r2SCAN run on In3Al3As4P2 (space group Cm) finished: ρ_calc = 4.424 g/cm³, mean nearest-neighbour distance = 2.460 Å, unit-cell edge length a = 15.26 Å, length of lattice vector b = 4.103 Å, c = 9.807 Å, ∠(a, c) of the conventional cell = 105.9 degrees
r2SCAN run on Mg3La4Sn (space group R-3m) finished: ρ_calc = 4.971 g/cm³, mean nearest-neighbour distance = 3.383 Å, unit-cell edge length a = 5.604 Å, c = 27.53 Å, first-shell ⟨d⟩ at the La site = 3.574 Å
PBEsol run on Cu3Au-type HfPt3 finished: ρ_calc = 20.12 g/cm³, mean nearest-neighbour distance = 2.814 Å, unit-cell edge length a = 3.980 Å, mean distance d_avg of the 12 nearest atoms from the Hf site = 2.814 Å
r2SCAN run on In5N3As2 (space group R3m) finished: ρ_calc = 6.315 g/cm³, mean nearest-neighbour distance = 2.286 Å, unit-cell edge length a = 3.810 Å, c = 48.07 Å, mean distance d_avg of the 4 nearest atoms from the As site = 2.554 Å
r2SCAN run on Cu4AgAl5 (space group P4/mmm) finished: ρ_calc = 6.006 g/cm³, mean nearest-neighbour distance = 2.603 Å
r2SCAN run on Hf2Ni3Cu3 (space group R32) finished: ρ_calc = 11.25 g/cm³, mean nearest-neighbour distance = 2.461 Å, unit-cell edge length a = 7.034 Å, c = 7.477 Å, mean distance d_avg of the 12 nearest atoms from the Hf site = 2.684 Å
PBEsol run on half-Heusler HfNiSn (space group F-43m) finished: ρ_calc = 10.76 g/cm³, mean nearest-neighbour distance = 2.613 Å, unit-cell edge length a = 6.034 Å, mean distance d_avg of the 4 nearest atoms from the Hf site = 2.613 Å; vs observed: density 10.5 g/cm³ (AgAsMg type, powder, X-ray density), a = 6.08 Å (half-Heusler, synchrotron powder XRD)
r2SCAN run on palladium(II) fluoride (PdF2) (space group Fm-3m) finished: ρ_calc = 6.546 g/cm³, mean nearest-neighbour distance = 2.283 Å, unit-cell edge length a = 5.272 Å, minimum nearest-neighbour distance for Pd = 2.283 Å; vs observed: PdF2 (phase not stated): density 5.8 g/cm³ (293 K)
PBEsol run on BaCe4Y4 (space group I4/mmm) finished: ρ_calc = 6.452 g/cm³, mean nearest-neighbour distance = 3.290 Å, unit-cell edge length a = 10.49 Å, c = 4.926 Å, mean distance d_avg of the 12 nearest atoms from the Ce site = 3.442 Å
HSE06 run on KScBi2O6 (space group R3), R3 order with 50% unlike pairs finished: ρ_calc = 6.751 g/cm³, mean nearest-neighbour distance = 2.150 Å, unit-cell edge length a = 5.761 Å, c = 30.70 Å
PBEsol run on CaPdGa (space group P21/c) finished: ρ_calc = 5.947 g/cm³, mean nearest-neighbour distance = 2.650 Å, unit-cell edge length a = 5.887 Å, length of lattice vector b = 5.717 Å, c = 7.827 Å, ∠(a, c) of the conventional cell = 113.6 degrees
r²SCAN+rVV10 run on ScBN2 (space group P3m1) finished: ρ_calc = 3.607 g/cm³, mean nearest-neighbour distance = 1.838 Å, unit-cell edge length a = 2.900 Å, c = 15.88 Å, mean distance d_avg of the 3 nearest atoms from the Sc site = 1.935 Å